## ordered Mg0.5Zn0.5O (P-4m2), -2.4% (110) biaxial strain, out-of-plane dimension fixed
r2SCAN results
hole mass (harmonic mean over directions): 0.931 m_e
energy relative to the unstrained cell: 13.20 meV/atom
mean in-plane stress, positive in tension: -7.632 GPa

## ordered GaP0.5As0.5 (Pm), +2.4% (010) biaxial strain, out-of-plane dimension fixed
LDA results
mean distance to the nearest neighbour: 2.403 Å
shortest distance from P to its first shell of neighbours: 2.382 Å
longest distance from P to its first shell of neighbours: 2.423 Å

## orthorhombic Ba2In2O5, ε_[001] = +1.5%, uniaxial
PBE+D3(BJ) results
calculated band gap: 1.01 eV
expt.: Ba2In2O5 (Ima2): optical gap = 2.94 eV (at an unstated temperature, by diffuse reflectance spectroscopy, on a polycrystal)

## ZnHgSTe (P4/mmm)
PBE results
density of states within about 0.2 eV of the Fermi level: 0.352 states/eV per atom
mean Fermi velocity: 7.483 10⁵ m/s

## ordered CuS0.5Se0.5 (P3m1), ε_[11-20] = -0.5%, uniaxial
rev-vdW-DF2 results
lattice constant a: 3.879 Å
lattice constant c: 17.00 Å
density: 5.377 g/cm³
mean distance to the nearest neighbour: 2.290 Å
shortest distance from Se to its first shell of neighbours: 2.277 Å
longest distance from Se to its first shell of neighbours: 2.413 Å

## AuBNCl (P3m1)
SevenNet-0 (machine-learned potential) results
remark: doubtful: it includes the strain energy of another functional's geometry
formation energy: 0.50 eV/atom

## GeSnS4, sheet, on the lattice of GeSnSe4
PBEsol results
remark: without LO-TO splitting
highest zone-center phonon: 351 cm-1

## Al3AgSn (Cm)
PBE results
lowest optical phonon at the zone centre (negative if imaginary): 17.29 cm⁻¹

## Ge2Si (Pmn21), -3% uniaxial strain along [001]
GFN1-xTB (tight binding) results
remark: doubtful: the gap is so narrow that the bands may be crossed or inverted
calculated smallest direct gap: 0.023 eV

## wurtzite GaSb, under an applied pressure of 2 GPa
PBEsol results
volume: 27.5 Å³/atom

## ordered InAs0.6Sb0.4 (I-4m2)
PBE results
remark: doubtful: it includes the strain energy of another functional's geometry
formation energy: -0.16 eV/atom

## ordered Sn0.5Ge0.5N (Ima2)
PBEsol results
calculated smallest direct gap: 1.458 eV

## MnFeCo6 (P4/mmm)
PBEsol results
magnetic moment: 1.20 μB/atom

## osbornite (TiN)
r2SCAN results
remark: without LO-TO splitting
highest zone-center phonon: 520 cm-1

## AlNbC2 (P3m1)
PET-OMat-S (machine-learned potential) results
elastic constant C44: 83.25 GPa

## ordered W0.5Mo0.5 (P2/m), +3% equibiaxial strain in (001)
LDA results
calculated band gap: 0.00 eV

## Zn3SO2 (Cmc2_1)
HSE06@PBE results
remark: doubtful: the step to a band edge, which was taken from another method's bands, may not hold here
calculated band gap: 2.66 eV

## ZnHg5S6 (Pm)
SevenNet-l3i5+D3(BJ) (machine-learned potential) results
lowest optical phonon at the zone centre (negative if imaginary): 14.29 cm⁻¹

## PdNi3 (R-3m), spins alternating (11-20) planes
PBE results
largest spin moment on one atom: 0.488 μB
energy relative to the ferromagnetic start: 65.93 meV per Ni atom

## Ag2InGaTe4 (Fmm2), +3.6% strain along [010], no Poisson relaxation
LDA results
mean distance to the nearest neighbour: 2.699 Å
shortest distance from In to its first shell of neighbours: 2.831 Å
longest distance from In to its first shell of neighbours: 2.858 Å

## Cs2TiGe3O9 (P6_3/m), +1.5% equibiaxial strain in (0001)
PBE results
lattice constant a: 7.428 Å
lattice constant c: 10.47 Å
density: 4.484 g/cm³
mean distance to the nearest neighbour: 1.973 Å
shortest distance from O to its first shell of neighbours: 1.743 Å
longest distance from O to its first shell of neighbours: 1.827 Å
expt.: unstrained Cs2TiGe3O9 (P63/m): a = 7.191, c = 10.36 Å (diffraction)

## InGaAlSb3 (Imm2), +4.5% shear strain between [010] and [100]
HSE06@PBE results
calculated band gap: 0.75 eV

## Cu3Au-type MnZn3, spin-unpolarized
r2SCAN results
calculated band gap: 0.00 eV

## ordered Sn0.5Si0.5O2 (Cmmm), strained +4.5% in shear between [010] and [100]
GW (G0W0@PBE) results
calculated smallest direct gap: 4.163 eV